Computed values

Compound, Symmetry, Case, Theory, Remark, Result, expt.
MoWN, "I41md, No. 109", -, r2SCAN, -, average DOS within approximately ±0.2 eV of the Fermi level 0.564 states/eV per atom; orientationally averaged unscreened plasma frequency 5.136 eV; basal-plane Drude plasma energy ħω_p 5.329 eV; c-axis Drude plasma frequency 4.728 eV; direction-averaged ρλ 9.066 10⁻¹⁶ Ω m²; resistivity–mean free path product in the basal plane 8.512 10⁻¹⁶ Ω m², -
NbTiN2, "P-6m2, No. 187", cell parameters taken from TiMoN2, PBE, -, average DOS within approximately ±0.2 eV of the Fermi level 0.607 states/eV per atom; mean Fermi speed 2.489 10⁵ m/s, -
B2 RuHf, "Pm-3m, No. 221", cell parameters taken from LuRu, optB88-vdW, -, average DOS within approximately ±0.2 eV of the Fermi level 0.250 states/eV per atom; mean Fermi speed 4.885 10⁵ m/s, -
MoNbCN, "P3m1, No. 156", -, PBE, -, average DOS within approximately ±0.2 eV of the Fermi level 0.191 states/eV per atom; mean Fermi speed 3.560 10⁵ m/s, -
CuAl3, P4/mmm, -, r2SCAN, -, average DOS within approximately ±0.2 eV of the Fermi level 0.279 states/eV per atom; mean Fermi speed 11.51 10⁵ m/s, -
nickel(II) telluride, "P63/mmc, No. 194", cell parameters taken from PdTe, PBEsol, doubtful, average DOS within approximately ±0.2 eV of the Fermi level 0.702 states/eV per atom; basal-plane Drude plasma energy ħω_p 5.001 eV, -
RhRu, "R-3m, No. 166", -, r2SCAN, -, average DOS within approximately ±0.2 eV of the Fermi level 0.976 states/eV per atom; mean Fermi speed 6.387 10⁵ m/s; orientationally averaged unscreened plasma frequency 9.444 eV; basal-plane Drude plasma energy ħω_p 9.713 eV; c-axis Drude plasma frequency 8.881 eV; direction-averaged ρλ 4.106 10⁻¹⁶ Ω m², -
B11 AgZr, -, "uniaxial strain ∥ [110]: +3.6%, transverse dimensions constant", LDA (VWN), -, average DOS within approximately ±0.2 eV of the Fermi level 0.584 states/eV per atom; mean Fermi speed 4.602 10⁵ m/s, -
AlRhRuNb, "P4mm, No. 99", -, r2SCAN+rVV10, -, average DOS within approximately ±0.2 eV of the Fermi level 0.596 states/eV per atom; mean Fermi speed 4.317 10⁵ m/s, -
Ni2CaP2, "I4/mmm, No. 139", -, AM05, -, average DOS within approximately ±0.2 eV of the Fermi level 0.423 states/eV per atom, -
VZr2CN2, "I4mm, No. 107", -, PBEsol, doubtful, average DOS within approximately ±0.2 eV of the Fermi level 0.545 states/eV per atom; G_H 158.3 GPa; Young's modulus (Voigt–Reuss–Hill average) 395.1 GPa; elastic constant C11 466.1 GPa; elastic constant C12 202.2 GPa; elastic constant C13 114.8 GPa, -
B2 RhAl, Pm-3m, at 1.5 GPa, r2SCAN, -, average DOS within approximately ±0.2 eV of the Fermi level 0.245 states/eV per atom; mean Fermi speed 5.522 10⁵ m/s, -
bcc lithium, -, -, rSCAN, -, average DOS within approximately ±0.2 eV of the Fermi level 0.445 states/eV per atom; mean Fermi speed 9.195 10⁵ m/s, -
V2C, P-3m1, -, r2SCAN+rVV10, -, average DOS within approximately ±0.2 eV of the Fermi level 0.395 states/eV per atom, -
Ga2Y, "P6/mmm, No. 191", "biaxially strained by -2.25% in the (11-20) plane, cell otherwise fixed", LDA, "doubtful: the average over energy may be far from the value at the Fermi level itself, and can even change the other way", average DOS within approximately ±0.2 eV of the Fermi level 0.409 states/eV per atom, -
Pd2La, "P6/mmm, No. 191", cell parameters taken from LaCu2, PBE, -, average DOS within approximately ±0.2 eV of the Fermi level 0.690 states/eV per atom; mean Fermi speed 3.888 10⁵ m/s, -
rock salt lanthanum phosphide, -, -, PBEsol, -, average DOS within approximately ±0.2 eV of the Fermi level 0.112 states/eV per atom, -
WTiC, "P3m1, No. 156", -, r2SCAN, -, average DOS within approximately ±0.2 eV of the Fermi level 0.243 states/eV per atom; mean Fermi speed 2.362 10⁵ m/s; G_H 133.5 GPa; Young's modulus (Voigt–Reuss–Hill average) 341.4 GPa; elastic constant C11 471.8 GPa; elastic constant C12 174.9 GPa, -
RuIrAgCu, P3m1, -, optB88-vdW, -, average DOS within approximately ±0.2 eV of the Fermi level 0.821 states/eV per atom; mean Fermi speed 4.466 10⁵ m/s, -
rubidium superoxide, "I4/mmm, No. 139", cell parameters taken from BaO2, r2SCAN, -, average DOS within approximately ±0.2 eV of the Fermi level 1.849 states/eV per atom; mean Fermi speed 1.106 10⁵ m/s, -
tetragonal lanthanum dicarbide, "I4/mmm, No. 139", -, PBEsol, -, average DOS within approximately ±0.2 eV of the Fermi level 0.330 states/eV per atom; mean Fermi speed 7.377 10⁵ m/s, -
VInNAs, "R3m, No. 160", -, LDA, doubtful, average DOS within approximately ±0.2 eV of the Fermi level 0.894 states/eV per atom; mean Fermi speed 3.291 10⁵ m/s, -
Pt2Si, I4/mmm, "+2.25% uniaxial strain along [100], other dimensions held", PBE, -, average DOS within approximately ±0.2 eV of the Fermi level 0.277 states/eV per atom; mean Fermi speed 9.724 10⁵ m/s; E_strained − E_unstrained 7.043 meV/atom; uniaxial normal stress (compression negative) 6.192 GPa, -
mercury, "P6/mmm, No. 191", -, r2SCAN, -, average DOS within approximately ±0.2 eV of the Fermi level 0.161 states/eV per atom; mean Fermi speed 11.20 10⁵ m/s, -
Pd, Fm-3m, +1.5% biaxial strain in the (001) plane, PBE, -, average DOS within approximately ±0.2 eV of the Fermi level 2.112 states/eV per atom; mean Fermi speed 2.949 10⁵ m/s; orientationally averaged unscreened plasma frequency 7.415 eV; basal-plane Drude plasma energy ħω_p 7.421 eV; c-axis Drude plasma frequency 7.404 eV; direction-averaged ρλ 4.136 10⁻¹⁶ Ω m², "unstrained Pd (Fm-3m): plasma energy 5.46 eV (Drude fit by eye to infrared optical constants), plasma energy 5.5 eV"
MoWCSi, "P3m1, No. 156", -, PBE+SOC, -, average DOS within approximately ±0.2 eV of the Fermi level 0.356 states/eV per atom; mean Fermi speed 4.181 10⁵ m/s, -
Hf2CN, "R3m, No. 160", -, PBE, -, average DOS within approximately ±0.2 eV of the Fermi level 0.323 states/eV per atom; mean Fermi speed 5.272 10⁵ m/s, -
Ag2H, P-3m1, -, PBE, -, average DOS within approximately ±0.2 eV of the Fermi level 0.133 states/eV per atom, -
L10 CuAu, -, -, PBE, -, average DOS within approximately ±0.2 eV of the Fermi level 0.311 states/eV per atom; mean Fermi speed 11.12 10⁵ m/s; orientationally averaged unscreened plasma frequency 8.337 eV; basal-plane Drude plasma energy ħω_p 8.416 eV; c-axis Drude plasma frequency 8.177 eV; direction-averaged ρλ 8.162 10⁻¹⁶ Ω m², -
Ag7Li, "Fm-3m, No. 225", cell parameters taken from LiPt7, PBE, -, average DOS within approximately ±0.2 eV of the Fermi level 0.286 states/eV per atom, -
α-nickel(II) sulfide, "P63/mmc, No. 194", -, vdW-DF2, -, average DOS within approximately ±0.2 eV of the Fermi level 0.772 states/eV per atom; mean Fermi speed 2.904 10⁵ m/s, -
perovskite MgCNi3, -, at 6 GPa, PBEsol, -, average DOS within approximately ±0.2 eV of the Fermi level 0.850 states/eV per atom; orientationally averaged unscreened plasma frequency 3.437 eV; direction-averaged ρλ 10.84 10⁻¹⁶ Ω m², "MgCNi3 (Pm-3m) at ambient pressure: plasma energy 2.11 eV (polycrystal, 300 K, Drude-Lorentz fit to infrared conductivity)"